First-principles data

compound & symmetry & case & observed & functional & volume [Å³ per atom] \\
\hline
SiO2 & I4_1/amd & - & SiO2 (P3121): volume = 12.58 Å³/atom (diffraction) & MACE-MPA-0 (machine-learned potential) & 8.9 \\
rock-salt LuS & - & - & volume = 19.12 Å³/atom (diffraction) & GGA-PBEsol & 18.7 \\
rock-salt ScN & - & - & volume = 11.46 Å³/atom (diffraction) & LDA & 10.9 \\
hexagonal GaN & - & (11-20)-plane biaxial strain: +1.6% & unstrained GaN (P63mc): volume = 11.52 Å³/atom (diffraction) & Stillinger-Weber (force field) & 11.7 \\
ordered Sn0.25Si0.75 & P-4m2 & (001)-plane biaxial strain: -0.75% & - & GFN1-xTB (tight binding) & 24.0 \\
Li4HCl3 & Pm-3m & - & - & GGA-PBE & 15.6 \\
ordered Na0.25Li0.75 & Fm-3m & - & - & GGA-PBEsol & 24.3 \\
anatase TiO2 & I4_1/amd & 1.5 GPa & TiO2 (I41/amd) at ambient pressure: volume = 12.01 Å³/atom (diffraction) & PET-OMAD-S (machine-learned potential) & 11.2 \\
magnesite (MgCO3) & - & - & volume = 9.32 Å³/atom (diffraction) & PBEsol+D3(BJ) & 9.2 \\
fcc Ba & - & - & Ba (Im-3m): volume = 62.50 Å³/atom (5 K, diffraction) & r²SCAN & 67.5 \\
tetragonal YC2 & I4/mmm & uniaxially strained by -1% along [001] & unstrained YC2 (I4/mmm): volume = 13.95 Å³/atom (diffraction) & GGA-PBEsol & 13.4 \\
GaCuTi2 & P4/mmm & - & - & GGA-PBE & 15.0 \\